As$_{2}$Ga$_{3}$P$_{2}$Sb (Cm) by r²SCAN => average distance from the Sb site to its 4 nearest neighbors 2.690 Å
LaRhSi$_{2}$Tl$_{4}$ (P4/mmm) by r²SCAN => elastic stiffness constant C$_{44}$ 19.95 GPa, isotropic Poisson ratio (VRH) 0.402
C$_{2}$Sc$_{4}$SeSn (P-6m2) by PET-OMat-S (machine-learned potential) => volume per atom 18 Å^3/atom
Au$_{4}$Zr (I4/m) by MS1 (remark: doubtful: it includes the strain energy of another functional's geometry) => heat of formation -0.5 eV/atom
Cu$_{2}$Mg$_{4}$Pd (R-3m) by PBEsol => heat of formation -0.2 eV/atom
YSc3AlN5 (Imm2) by PBEsol => volume per atom 11 Å^3/atom
CH$_{7}$N$_{7}$O$_{4}$ (Pc), at 4.5 GPa by r2SCAN+D3(BJ)-ATM => volume per atom 8 Å^3/atom [measured: CH7N7O4 (Pc) at ambient pressure: volume = 9.59 Å³/atom (293 K, diffraction)]
F$_{5}$HHfK$_{2}$ (Amm2), at 4 GPa by HSE06 => threshold energy for strong absorption (10 per micrometer) 7.004 eV, R(589 nm) 4.809 %, refractive index n (λ = 589 nm) 1.562, extinction coefficient at 589 nm 0.000, refractive index n (λ = 193 nm) 1.789, extinction coefficient at 193 nm 0.000
As$_{3}$MoNb (C2/m) by r²SCAN => density of states within about 0.2 eV of the Fermi energy 0.428 states/eV per atom
Ti2GaAl3 (R-3m) by r²SCAN => elastic stiffness constant C$_{44}$ 102.1 GPa, isotropic Poisson ratio (VRH) 0.172, longitudinal sound velocity v$_{l}$ (polycrystalline) 7.691 km s⁻¹, transverse sound velocity v$_{t}$ of the polycrystalline aggregate 4.843 km s⁻¹, elastic-constant Debye temperature T$_{D}$ 635.0 K
ordered Ba$_{0.5}$Sr$_{0.5}$Tl$_{2}$O$_{2}$ (P2/m) by r2SCAN+rVV10 => volume per atom 21 Å^3/atom
orthorhombic ZnGeN2 (Pna21), +2% uniaxial strain along [001] by PET-MAD-S 1.6 (machine-learned potential) => volume per atom 11 Å^3/atom [measured: unstrained ZnGeN2 (Pna21): volume = 11.40 Å³/atom (diffraction)]
layered lithium chromite, -1.6% uniaxial strain along [0001] by MACE-MPA-0 (machine-learned potential) (remark: not the ground state) => volume per atom 9 Å^3/atom [measured: unstrained LiCrO2 (R-3m): volume = 8.76 Å³/atom (diffraction)]
ordered HgBeSe$_{0.5}$Te$_{1.5}$ (P3m1), +1.6% biaxial strain in the (10-10) plane by r²SCAN => strain energy per atom 3.918 meV per atom, mean in-plane stress (negative in compression) 1.445 GPa
SrNbSb2 (R-3m) by PET-OMAD-S (machine-learned potential) => volume per atom 27 Å^3/atom
HfS$_{3}$Se$_{3}$Zr$_{2}$ (R3), -1% uniaxial strain along [11-20] by rev-vdW-DF2 => calculated band gap E$_{g}$ 0.4 eV
Cd$_{2}$O$_{8}$SiSn$_{2}$ (C2/m) by r²SCAN => lattice constant a 12.68 Å, unit cell dimension b 3.112 Å, unit-cell parameter c 10.10 Å, density 6.125 g/cm3, mean distance to the closest neighbouring atom 1.951 Å, ∠(a, c) of the conventional cell 122.7 °
ordered Hf$_{0.5}$Zr$_{0.5}$SSe (P1) by rVV10 => volume per atom 24 Å^3/atom
F$_{2}$ILa (R-3m), -3% biaxial strain in the (0001) plane by r2SCAN+D3(BJ) => volume per atom 21 Å^3/atom
MoAu5 (Cmmm), on the lattice of MoRh5 by HSE06 => net spin moment 0.5 μ_B/atom
AgAuO$_{2}$Pb (C2/c) by SCAN+rVV10 => electron band mass 0.42 m0
Li$_{2}$NaRh$_{3}$Se$_{6}$ (R-3) by MACE-MPA-0+D3(BJ) (machine-learned potential) => elastic stiffness constant C$_{44}$ 25.31 GPa, isotropic Poisson ratio (VRH) 0.305, longitudinal sound velocity v$_{l}$ (polycrystalline) 3.838 km s⁻¹, transverse sound velocity v$_{t}$ of the polycrystalline aggregate 2.031 km s⁻¹, elastic-constant Debye temperature T$_{D}$ 255.7 K
KBiHf2O6 (R3) by r²SCAN => shear modulus (VRH average) 77.81 GPa, Young's modulus (Voigt–Reuss–Hill average) 190.1 GPa, elastic stiffness constant C$_{11}$ 238.0 GPa, elastic stiffness constant C$_{12}$ 80.92 GPa, elastic stiffness constant C$_{13}$ 52.84 GPa
ordered Sn$_{0.25}$Ge$_{0.75}$S$_{0.25}$Te$_{0.25}$Se$_{0.5}$ (Amm2) by r²SCAN (remark: doubtful: it includes the strain energy of another functional's geometry) => heat of formation -0.2 eV/atom